Calculated properties

- HoNiAl4 (Cmcm, orthorhombic): r2SCAN meta-GGA ρ 5.45 g/cm3, decomposition energy (negative if stable) -3 meV per atom, electronic density of states at the Fermi level N(E_F) 0.32 per eV per atom
- BaLuInO4 (Pnma): r2SCAN+rVV10 net magnetic moment μ 0.00 Bohr magnetons per atom
- MoAl5 (R-3c, rhombohedral): r2SCAN meta-GGA ρ 4.22 g/cm3, crystal binding energy relative to isolated atoms 4.19 eV per atom, electronic density of states at the Fermi level N(E_F) 0.229 per eV per atom; vs experimental value: MoAl5 (phase not stated): density = 3.981 g/cm³ (X-ray)
- Tl3SbO3 (Pc, monoclinic): r2SCAN+rVV10 calculated smallest valence-to-conduction band separation at the same k-point 1.82 eV
- CrAsP (C2/m, monoclinic): r2SCAN meta-GGA ρ 6.20 g/cm3, decomposition energy (negative if stable) 182 meV per atom, crystal binding energy relative to isolated atoms 3.45 eV per atom, electronic density of states at the Fermi level N(E_F) 0.28 per eV per atom
- CsLi2Pt6 (P-62m, hexagonal): DFT (PBE) net magnetic moment μ 0.00 Bohr magnetons per atom
- h-boron nitride: r2SCAN+D4 ρ 2.31 g/cm3, decomposition energy (negative if stable) -1248 meV per atom; vs experimental value: density = 2.29 g/cm³ (hexagonal)
- Cs4GeO4 (C2/c): B3LYP calculated smallest valence-to-conduction band separation at the same k-point 4.27 eV, ρ 4.77 g/cm3
- YZrSb (I4/mmm, tetragonal): r2SCAN+rVV10 ρ 6.65 g/cm3, crystal binding energy relative to isolated atoms 5.33 eV per atom, electronic density of states at the Fermi level N(E_F) 0.93 per eV per atom
- WS2 with 10^20.68 niobium dopant atoms per cubic centimetre, synthesized at 950 °C with the anion share set to 0.7: VASP (PBEsol with hybrid band edges) log₁₀ of the free-hole density n_h in cm⁻³ 20.68, supersaturation Δμ 0.248 eV
- diplatinum silicide (Pnma, orthorhombic): r2SCAN meta-GGA net magnetic moment μ 0.00 Bohr magnetons per atom
- SiO2: α-quartz with 2 C and 1 N added, and 2 O removed, in charge state +1, structure 923f37: our DFT code (PBEsol) ΔE vs. initial structure 0.69 eV
- LuZrOs2 (Fm-3m): r2SCAN meta-GGA cell volume per atom 17.8 Å³/atom
- bismuth indate (Pnma, orthorhombic): r2SCAN meta-GGA net magnetic moment μ 0.00 Bohr magnetons per atom
- double perovskite Ca2ScTaO6: r2SCAN meta-GGA cell volume per atom 12.2 Å³/atom
- BP with 10^19.05 beryllium dopant atoms per cubic centimetre, synthesized at 1100 °C with the anion share set to 0.4: VASP (PBEsol with hybrid band edges) log₁₀ of the free-hole density n_h in cm⁻³ 18.83, log10 of the compensating charge concentration in cm⁻³ 14.73, supersaturation Δμ 0.0172 eV
- LaNi2Sb2 (P4/nmm, tetragonal): r2SCAN meta-GGA net magnetic moment μ 0.00 Bohr magnetons per atom
- Pt2PbSn (P-6m2, hexagonal): DFT (PBEsol) net magnetic moment μ 0.00 Bohr magnetons per atom
- EuZn2Sb2 (P-3m1): r2SCAN+rVV10 (remark: the magnetic order is undecided) max. atomic moment 6.88 Bohr magnetons, magnetic polarization J 0.63 T, unsigned degree of spin polarisation at E_F 80 %, magnetic energy difference ΔE = E_other − E_FM (lowest-energy other order) 1 meV per magnetic atom; vs experimental value: saturation moment per atom = 1.318 μB (trigonal, single crystal, in a saturating field, 1.72 K, SQUID magnetisation)
- LaTiNb3 (P4/nmm, tetragonal), spin-paired calculation: DFT (PBE) cell volume per atom 21.2 Å³/atom
- HZO (P21, monoclinic): r2SCAN meta-GGA rigidity modulus 113 GPa, Young's modulus of elasticity 287 GPa
- NV⁻ in strained 3C-SiC (ε = (+2, +2, +2)%, [¹³C] = 0.53%, [²⁹Si] = 3.8%): r2SCAN hyperfine tensors expected number of nuclear memories per defect 0.643
- CaAlSi (P63/mmc, hexagonal), (10-13) surface plane: r2SCAN meta-GGA γ_surf 0.89 J/m^2
- Si: the Si(001) surface with 1 Ge, 4 O and 1 H added, and 1 Si removed, structure b8ce52: our DFT code (PBEsol) ΔE vs. initial structure -5.08 eV
- K2Na3(N3)5 (C2/m, monoclinic), (001) surface plane: r2SCAN+rVV10 valence band maximum below the vacuum level 4.80 eV
- Cu-first type-A CoSi2 contact to 3 × 10²⁰ cm⁻³ doped Si: DFT (PBEsol) work of separation W_sep 2.55 J/m^2
- TaVO2(PO4)2 (P4/n): r2SCAN meta-GGA net magnetic moment μ 0.00 Bohr magnetons per atom
- Hf on nitride planes Al·Al·Al·Al·Al·Al·Al·Al on GaN at −2.4% strain, In in channel plane 2: our DFT code (LDA) (remark: planes in order from the GaN) sheet concentration N_s 28.6 10¹²/cm², barrier height (mean) 1.76 eV, buckling of the flattest nitride plane 0.58 Å, 2DEG depth 3.44 Å, subband splitting energy 1.12 eV
- Pd/Rh(100) (T = 570 K, F = 10 ML/s): VASP (PBE) diffusion barrier on the terrace 0.694 eV, log₁₀(N_isl/cm⁻²) 12.30, bare area fraction of the seed at θ = 1 ML 6.09 %, proportion of atoms substituted into the seed layer by exchange 0.0 %
- Li2BaTh3Ge4 (R-3m, rhombohedral): r2SCAN meta-GGA cell volume per atom 26.3 Å³/atom
- γ-CsPbI3 (Pnma), interstitial H: r2SCAN+rVV10, against HSE06's band edges E_C − E_D 1.16 eV, interstitial hydrogen acceptor energy E_A − E_V 1.16 eV, depth of the defect's deepest level from the nearer band edge 1.16 eV
- Li4BrCl3 (Pm-3m, cubic): r2SCAN meta-GGA electronic part of the relative permittivity at the r²SCAN level 2.92